DFT results

crystal, measured, functional, shear modulus (Hill average) [GPa], Young's modulus (Hill average) [GPa], elastic constant C11 [GPa], elastic constant C12 [GPa], elastic constant C44 [GPa]
B1 strontium oxide, "shear modulus = 58.1 GPa (298 K), Young's modulus = 143 GPa (cubic, 293 K, polycrystal average from single-crystal data), C11 = 160.1 GPa (rock salt, single crystal), C12 = 46 GPa (rocksalt), C44 = 56 GPa (single crystal, single-crystal ultrasonics)", PBE+D3, 57.67, 142.3, 177.3, 44.77, 52.55